Computed values

triclinic zirconium cobalt ruthenium silicide Zr4Co3RuSi4 [P-1, no. 2] by r²SCAN+rVV10 → V/N 15 Å³/atom
trigonal LaSc2NO2 [P-3m1, no. 164], (11-20) face, 6.4 Å thick film by SevenNet-l3i5 (machine-learned potential) → γ_surf 1.0 J/m^2
monoclinic calcium dioxide (CaO2) [C2/c, no. 15], (010) face, 5.3 Å thick film by HSE06 → γ_surf 1.4 J/m^2
tetragonal Ca-Ag compound Ca5Ag [P4/mmm, no. 123], (110) face, 5.3 Å thick film by HSE06 → DOS near E_F (about ±0.2 eV) 0.771 states/eV per atom
monoclinic hafnium zirconium vanadium selenide Hf2ZrV2Se10 [C2/m, no. 12], P-on-Se substitution (next to 2 Hf and 1 V), dopant: P, 5% by r²SCAN+D3(BJ) → largest single-site spin moment (m_max) 1.482 μ_B
ferruccite (sodium borofluoride) [Cmcm, no. 63] by r2SCAN → cell parameter a 6.733 angstrom, lattice parameter b 6.054 angstrom, c lattice constant 6.726 angstrom, volumetric mass density 2.660 g/cm^3, average distance from each atom to its closest neighbor 1.549 angstrom, minimum distance between any two atoms 1.405 angstrom [measured: a = 6.842, b = 6.272, c = 6.795 Å (293 K, synchrotron powder XRD, on the paper's own axes), density 2.47 g/cm³ (orthorhombic)]
monoclinic IrGeSe [P21, no. 4], (100) face, 11.2 Å thick film by HSE12s → E_vac − E_VBM 5.1 eV
WSe2, Ta substituting for W in a sheet, 1 in 12 by PBEsol → E_vac − E_F 5.3 eV
TiNbNi [Ima2], neutral Ni vacancy, 24-atom cell, from the pure elements by PBEsol → defect formation enthalpy ΔH_f 2.3 eV
Sr2PdIn2Sn4 [I4/mmm], (101) surface, 22.7 Å film by PBEsol → E_vac − E_F 3.8 eV
triclinic Ba-Au compound Ba4Au3 [P-1, no. 2] by r2SCAN → E_f -0.7 eV per atom
normal spinel nickel(II) aluminate, Ge-on-Al substitution, sublattice concentration 1/16 by r²SCAN+rVV10 (remark: doubtful: the cells may be in different spin or electronic states, so their differences needn't come from the stated change) → DOS near E_F (about ±0.4 eV) 0.131 states/eV per atom, largest single-site spin moment (m_max) 1.635 μ_B
rhombohedral InGa2B2P5 [R3m, no. 160], (11-20) face, 5.4 Å thick film by HSE06 (remark: doubtful: the cells may differ in a second way, such as a distortion that only some of them made, so their differences needn't come from the stated change) → minimum distance between any two atoms 1.861 angstrom
monoclinic V2OH4 [C2/m, no. 12] by HSE06 → theoretical VBM–CBM gap 0.0 eV
monoclinic Sn2SiGe4C [Pm, no. 6] by PBEsol → V/N 22 Å³/atom
rhombohedral Fe-Ni compound FeNi6 [R-3, no. 148], (10-11) face, 8.2 Å thick film by r²SCAN+rVV10 → DOS near E_F (about ±0.2 eV) 1.058 states/eV per atom, spin polarization near the Fermi level -68.11 %, largest single-site spin moment (m_max) 3.149 μ_B
tetragonal rubidium cobalt selenide RbCo2Se2 [I4/mmm, no. 139], (101) face, 7.4 Å thick film by HISS → net magnetization 1.0 μB per atom
YMnAu4, (110) film, about 8 Å thick by r2SCAN → DOS near E_F (about ±0.2 eV) 0.453 states/eV per atom, spin polarization near the Fermi level -28.83 %, largest single-site spin moment (m_max) 4.458 μ_B
L21 ErAg2In by PBEsol → V/N 20 Å³/atom [measured: volume 20.37 Å³/atom (diffraction)]
monoclinic In7GaSe6S2 [Pm, no. 6], Cl-on-S substitution (site 2 of 2), sublattice concentration 1/4 by SG4 (remark: doubtful: it includes the strain energy of another functional's geometry) → substitutional energy 0.5 eV
tetragonal Mo-Fe-Pt compound MoFe2Pt3 [P4/mmm, no. 123], (110) face, 5.7 Å thick film by r2SCAN (remark: doubtful: the cells may be in different spin or electronic states, so their differences needn't come from the stated change) → net magnetization 1.3 μB per atom
orthorhombic Cr-Co-Ni-Pt compound CrCoNiPt [Pmmm, no. 47] by LDA (VWN) (remark: doubtful: it includes the strain energy of another functional's geometry) → CrCoPt2–CrCoNi2 mixing energy (P4/mmm endmembers as reference) -3.655 meV per atom
orthorhombic Al8N2P4SbAs [Fmm2, no. 42] by HSE06 → theoretical VBM–CBM gap 0.8 eV
Ba2ZnAl7 [P-4m2], Y substituting for Ba, 1 in 8 by HSE06 → DOS near E_F (about ±0.4 eV) 0.224 states/eV per atom